At the GGA-PBEsol level, orthorhombic SrPdH4 (#71) shows a V/N of 11.8 Å³ per atom.
According to HSE06+D3, rhombohedral LaH2Br (#166) (under an applied pressure of 6 GPa) has a V/N of 16.3 Å³ per atom.
According to r2SCAN+D3(BJ), rhombohedral RaSnF6 (#148) (under an applied pressure of 6 GPa) has a V/N of 13.7 Å³ per atom.
According to r²SCAN, rhombohedral ordered BaS0.5Se0.5 (#166) (-0.8% [0001] uniaxial strain) has a V/N of 34.7 Å³ per atom.
At the GGA-PBEsol level, SrCa5Sb3At3 (Cm) (at 6 GPa) shows a V/N of 30.2 Å³ per atom.
At the CHGNet 0.3.0 (machine-learned potential) level, orthorhombic Ca2CoO3 (#71) shows a V/N of 12.8 Å³ per atom. Measurements on Ca2CoO3 (Cm) find a volume of 19.71 Å³/atom (diffraction).
According to MACE-MPA-0 (machine-learned potential), hexagonal BaPdO3 (#194) has a V/N of 15.4 Å³ per atom.
At the GGA-PBEsol level, tetragonal ordered In0.75Al0.25As (#115) shows a V/N of 26.7 Å³ per atom.
At the AM05 level, hexagonal titanium(II) telluride (TiTe) (#187) shows a V/N of 20.8 Å³ per atom. Experimentally, TiTe (P63/mmc) has a volume of 20.34 Å³/atom (diffraction).
At the PET-OMat-S (machine-learned potential) level, K2RhO2F (P-3m1) shows a V/N of 14.4 Å³ per atom.
At the r²SCAN level, trigonal ordered GaSb0.75As0.25 (#156) shows a V/N of 27.3 Å³ per atom.
At the PET-MAD-S 1.6 (machine-learned potential) level, rhombohedral cesium hexafluoroiodate(V) (CsIF6) (#148) (biaxially strained by +1% in the (10-10) plane) shows a V/N of 19.1 Å³ per atom.
At the GGA-PBEsol level, hexagonal TaSnSe2 (#187) (-0.75% [1-100] uniaxial strain) shows a V/N of 22.8 Å³ per atom.
According to HSE06, cubic SrMg4Sc (#216) has a V/N of 27.0 Å³ per atom.
According to r²SCAN, SrCuH3 (Cmc21) (at 10 GPa) has a V/N of 10.5 Å³ per atom.
At the r2SCAN+rVV10 level, trigonal germanium(II) sulfide (GeS) (#156) shows a V/N of 23.6 Å³ per atom. Experiment gives GeS (Pnma) a volume of 20.48 Å³/atom (diffraction).
According to GGA-PBEsol, trigonal CsRb3K2As2 (#156) (-2% [0001] uniaxial strain) has a V/N of 39.8 Å³ per atom.
At the HSE06 level, cubic SrScIr4 (#216) shows a V/N of 17.6 Å³ per atom.
At the TM level, tetragonal ScCdAg2 (#99) shows a V/N of 18.9 Å³ per atom.
According to r²SCAN, C54 titanium disilicide (#70) (+1.2% [001] uniaxial strain) has a V/N of 14.1 Å³ per atom. Measurements on unstrained TiSi2 (Fddd) find a volume of 14.14 Å³/atom (diffraction).
According to GGA-PBEsol, cubic HfCuSn (#216) has a V/N of 19.1 Å³ per atom.
According to r²SCAN, hexagonal MgTiAu2 (#194) has a V/N of 18.0 Å³ per atom.
According to PET-OMat-S (machine-learned potential), trigonal NaInS2 (#164) has a V/N of 21.8 Å³ per atom. Experiment gives NaInS2 (R-3m) a volume of 20.76 Å³/atom (diffraction).
At the PBEsol+D3 level, rhombohedral SrPbF4 (#166) shows a V/N of 16.4 Å³ per atom.
At the r2SCAN+rVV10 level, orthorhombic BaCu2Si (#59) shows a V/N of 20.8 Å³ per atom.
At the BEEF-vdW level, Lu2TeS (R3m) shows a V/N of 23.5 Å³ per atom.
At the r2SCAN+SOC level, orthorhombic Ta2NbCN2 (#44) shows a V/N of 11.7 Å³ per atom.
According to r2SCAN+D3(BJ)-ATM, cubic ReO3 (Pm-3m) has a V/N of 13.1 Å³ per atom. In the lab, it shows a volume of 13.02 Å³/atom (diffraction).
At the GGA-PBEsol level, TeO3 (R-3c) shows a V/N of 11.7 Å³ per atom. As measured, it has a volume of 11.35 Å³/atom (diffraction).
At the optB86b-vdW level, orthorhombic MgRhCuZn (#47) shows a V/N of 13.8 Å³ per atom.
According to SevenNet-l3i5 (machine-learned potential), trigonal BaLaNi2P2 (#164) has a V/N of 20.8 Å³ per atom.
At the GGA-PBEsol level, InGa3P2Sb2 (P3m1) shows a V/N of 25.6 Å³ per atom.